* antiperovskite Ca$_3$PbO: DFT-PBEsol cell length a 4.804 Å, density ρ 5.144 g cm⁻³, average nearest-neighbor distance 2.601 Å [experimental value: a = 4.85 Å (single crystal, 295 K, single-crystal X-ray diffraction)]
* wurtzite AlN, uniaxial strain ε = +2% along [0001]: DFT-PBEsol mean atomic volume 10.6 Å3/atom [experimental value: unstrained AlN (P63mc): volume 10.43 Å³/atom (diffraction)]
* NbP [I4$_1$md]: DFT-PBEsol formation enthalpy -1.10 eV per atom
* rock-salt LaP [Fm-3m]: MACE-MPA-0 (machine-learned potential) G$_{Hill}$ 47.24 GPa, aggregate Young's modulus Y (VRH) 115.3 GPa, second-order elastic constant C$_{11}$ 149.8 GPa, second-order elastic constant C$_{12}$ 27.92 GPa, second-order elastic constant C$_{44}$ 39.80 GPa
* B2 ZrRu: PET-OMAD-S (machine-learned potential) bulk modulus B$_0$ 184 GPa
* NaBa$_2$Ta$_3$O$_{10}$ [P4/mmm]: SevenNet-l3i5+D3(BJ) (machine-learned potential) (remark: doubtful: the cell is unstable against strain in DFT) second-order elastic constant C$_{11}$ 272.7 GPa, second-order elastic constant C$_{12}$ 42.19 GPa, second-order elastic constant C$_{13}$ 69.49 GPa, second-order elastic constant C$_{33}$ 98.09 GPa, second-order elastic constant C$_{44}$ -440.7 GPa
* MoSSe [P$\bar{6}$m2], (0001) biaxial strain, ε = +2%: PBE+D3(BJ) softest optical mode frequency at q = 0 (negative if unstable) 30.54 cm⁻¹
* HfPtSi [F$\bar{4}$3m]: DFT-PBE (remark: without LO-TO splitting) highest-frequency Γ mode without LO–TO splitting 252 cm⁻¹
* SnGeS2Se2, sheet: HSEsol calculated band gap 0.86 eV
* Nb$_2$VN$_3$ [Immm], under 3 GPa pressure: BLYP (remark: doubtful) mean atomic volume 10.6 Å3/atom
* W$_6$GaAl [Pm$\bar{3}$]: MACE-MPA-0 (machine-learned potential) bulk modulus B$_0$ 289 GPa
* Y$_2$Ru$_2$GeSi [Pmn2$_1$], uniaxial strain ε = +0.5% along [100]: DFT-PBE D(E) averaged from about 0.4 eV below to about 0.4 eV above E$_F$ 0.673 states/eV per atom, energy difference ΔE with respect to the unstrained lattice 0.122 meV/atom, uniaxial stress (+ tensile, − compressive) 0.421 GPa
* InBi [P4/nmm]: PBE+D3(BJ) mean atomic volume 29.5 Å3/atom [experimental value: volume 29.88 Å³/atom (diffraction)]
* La$_2$YAl$_3$O$_9$ [P$\bar{3}$m1]: AM05 directional harmonic mean hole mass ⟨1/m$_h$*⟩⁻¹ 0.838 mₑ
* BaSrZr$_2$O$_6$ [Pmm2]: rigid-ion Morse (force field) (remark: doubtful) bulk modulus B$_0$ 181 GPa
* CdZn$_3$SeTe$_3$ [P3m1], under 4.5 GPa pressure: MACE-MPA-0 (machine-learned potential) softest optical mode frequency at q = 0 (negative if unstable) 19.88 cm⁻¹
* TiZrPTe$_2$, 2D form, uniaxial strain of +4.8% in the sheet plane, transverse to the shortest primitive vector: DFT-PBEsol D(E) averaged from about 0.2 eV below to about 0.2 eV above E$_F$ 0.479 states/eV per atom, energy difference ΔE with respect to the unstrained lattice 16.83 meV/atom, uniaxial stress (tension positive) 4.960 N/m
* ScPb2NbO6 [Amm2], +2% biaxial strain in the (100) plane, other dimensions held: PET-OMAD-S (machine-learned potential) energy difference ΔE with respect to the unstrained lattice 6.754 meV/atom, ⟨σ$_∥$⟩ (tension positive) 3.659 GPa
* LiNbO$_2$ [P6$_3$/mmc], (0001) biaxial strain, ε = +1%: DFT-PBE softest optical mode frequency at q = 0 (negative if unstable) 63.35 cm⁻¹, orientationally averaged electronic relative permittivity ε$_r$,∞ 8.783
* Nb$_2$MoRu$_9$ [P4/mmm], (110) biaxial strain, ε = -1.5%: PET-OMat-S (machine-learned potential) mean atomic volume 14.4 Å3/atom
* KO3Br [R3m], +1.5% shear strain between [0001] and [11-20]: GW (G0W0 from PBE) (remark: doubtful: the step to a band edge, which was taken from another method's bands, may not hold here) calculated band gap 6.11 eV
* Ba2ZrSnO6 [P4/mmm]: DFT-PBE effective mass of electrons 0.39 mₑ
* Sn$_2$S$_3$Te [Ima2]: DFT-r2SCAN (remark: doubtful: it includes the strain energy of another functional's geometry) formation enthalpy -0.37 eV per atom
* alpha-PbF2 [Pnma]: DFT-PBE static dielectric constant 41.4 [experimental value: PbF2 (phase not stated): static permittivity 26.3 (298 K)]
* W$_3$Mo [C2/m], R$\bar{3}$m-ordered: SCAN (remark: doubtful: it includes the strain energy of another functional's geometry) energy difference ΔE with respect to the P2/m ordered configuration -0.359 meV/atom
* SnSSe [P63mc], -1.5% biaxial strain in the (0001) plane: PBE+D3(BJ) cell length a 3.694 Å, length of lattice vector c 12.05 Å, density ρ 5.355 g cm⁻³, average nearest-neighbor distance 2.627 Å, shortest S–neighbor distance in the first coordination shell 2.599 Å, d$_{max}$ from S to its first coordination shell 2.599 Å
* B1 InN: GFN1-xTB (tight binding) energy difference ΔE with respect to the wurtzite phase 124.7 meV/atom
* wurtzite GaN [P63mc]: DFT-PBEsol static dielectric constant 10.4 [experimental value: static permittivity 9 (wurtzite)]
* KMnP2S7 [C2]: DFT-r2SCAN net magnetic moment μ 0.36 Bohr magnetons per atom
* InGaAlP$_3$ [Cm]: DFT-PBEsol ⟨d$_{NN}$⟩ (P site, 4-fold coordination) 2.423 Å
* CuAuClI [Pmm2]: PET-OMat-S (machine-learned potential) formation enthalpy -0.19 eV per atom
* CsRbSnBr$_6$ [F$\bar{4}$3m]: DFT-PBE bulk modulus B$_0$ 8 GPa